Experiment gives unstrained Ta5N6 (P63/mcm) a volume of 10.92 Å³/atom (diffraction). Within PET-MAD-S 1.6 (machine-learned potential), Ta₅N₆ in P6₃/mcm, no. 193 ((0001) in-plane biaxial strain of -2%) is found to have an atomic volume of 10.8 Å3/atom.
LiSb in P4/mmm, no. 123 was studied in PBEsol, where its atomic volume equals 21.1 Å3/atom.
Within PBEsol, Ge₂BiSbTe₅ in P1, no. 1 (P1-ordered, unlike-pair fraction 44%) is found to have an atomic volume of 30.8 Å3/atom.
Experimentally, ZrSiO4 (I41/amd) has a volume of 10.91 Å³/atom (diffraction). Within PBE, ZrSiO₄ (zirconium silicate) in F4̄3m, no. 216 is found to have an atomic volume of 23.8 Å3/atom.
Within PBE+D3(BJ), Hf2ZrS6 in C2/m (-3% biaxial strain in the (001) plane) is found to have an atomic volume of 20.8 Å3/atom.
K₅RbCl₆ in C2/m, no. 12 was studied in PBEsol, where its atomic volume equals 31.2 Å3/atom.
Experimentally, Ag (P63/mmc) has a volume of 17.81 Å³/atom (diffraction). Within CHGNet 0.3.0 (machine-learned potential), hcp silver in P6₃/mmc, no. 194 is found to have an atomic volume of 18.0 Å3/atom.
Within r2SCAN+rVV10, WAs₂ (tungsten diarsenide) in I4/mmm, no. 139 (remark: doubtful: it relaxed to a cell whose proportions differ from the given one's by over 8%) is found to have an atomic volume of 18.4 Å3/atom.